Simulation summary

formula	space group	case	lab value	method	result
NbN	Fm3̄m	-	-	r2SCAN	electronic density of states near the Fermi level (within about 0.2 eV) 0.460 states/eV per atom; ⟨vF⟩ 8.559 10⁵ m/s; E − E(WC-type) 258.9 meV/atom
MnCoTi₂O₆	R3	-	-	SCAN	electronic density of states near the Fermi level (within about 0.2 eV) 0.336 states/eV per atom; spin polarisation of the electronic states near the Fermi level 100 %; largest atomic spin magnetic moment 3.983 μ_B
Ti₂Ga	P6₃/mmc	uniaxially strained by +2% along [112̄0]	-	LDA	electronic density of states near the Fermi level (within about 0.2 eV) 1.230 states/eV per atom
MnP-type PtGe	Pnma	+1% biaxial strain in the (001) plane	-	PBE	electronic density of states near the Fermi level (within about 0.2 eV) 0.272 states/eV per atom; strain energy per atom 2.243 meV/atom; avg. in-plane stress (+ = tension) 2.014 GPa
TaTe₂	-	2D slab	-	PBEsol	electronic density of states near the Fermi level (within about 0.2 eV) 0.733 states/eV per atom
TiSi	Cmmm	uniaxially strained by -1.6% along [001]	-	LDA (VWN)	electronic density of states near the Fermi level (within about 0.2 eV) 0.615 states/eV per atom
fcc Ni	-	-	shear modulus = 76 GPa (electroformed), Young's modulus = 210 GPa (fcc), C11 = 250.8 GPa (10 MHz pulse-echo)	PBE	electronic density of states near the Fermi level (within about 0.2 eV) 1.694 states/eV per atom; ⟨vF⟩ 2.795 10⁵ m/s; spin polarisation of the electronic states near the Fermi level -79.87 %; arithmetic mean of the Voigt and Reuss shear moduli 93.23 GPa; aggregate Young's modulus Y (VRH) 241.3 GPa; second-order elastic constant C11 273.1 GPa
K₂LiMnF₆	Fm3̄m	-	-	PBEsol	electronic density of states near the Fermi level (within about 0.2 eV) 0.439 states/eV per atom; spin polarisation of the electronic states near the Fermi level 100 %; largest atomic spin magnetic moment 3.252 μ_B
GaPt₇	Fm3̄m	-	-	PBE	electronic density of states near the Fermi level (within about 0.2 eV) 1.123 states/eV per atom
FeNbS₄	P6̄m2	(0001)-plane biaxial strain: +4.5%, cell clamped out of plane	-	rev-vdW-DF2	electronic density of states near the Fermi level (within about 0.2 eV) 0.792 states/eV per atom; spin polarisation of the electronic states near the Fermi level -22.72 %; largest atomic spin magnetic moment 1.730 μ_B; strain energy per atom 39.39 meV/atom; avg. in-plane stress (+ = tension) 7.409 GPa
WTiS₂Se₂	P3m1	-	-	rev-vdW-DF2	electronic density of states near the Fermi level (within about 0.2 eV) 0.322 states/eV per atom
ZrMoN₂	P6̄m2	-	-	PBE	electronic density of states near the Fermi level (within about 0.2 eV) 0.254 states/eV per atom
Ni₆SbSe₂	I4mm	-	-	PBEsol	electronic density of states near the Fermi level (within about 0.2 eV) 0.814 states/eV per atom
PdNiSi	F4̄3m	-	-	PBEsol	electronic density of states near the Fermi level (within about 0.2 eV) 0.583 states/eV per atom; ⟨vF⟩ 6.924 10⁵ m/s
VMo4	Fmmm	-	-	PBE+SOC	electronic density of states near the Fermi level (within about 0.2 eV) 0.563 states/eV per atom
rutile NbO₂	-	at 2 GPa	-	SCAN	electronic density of states near the Fermi level (within about 0.2 eV) 0.441 states/eV per atom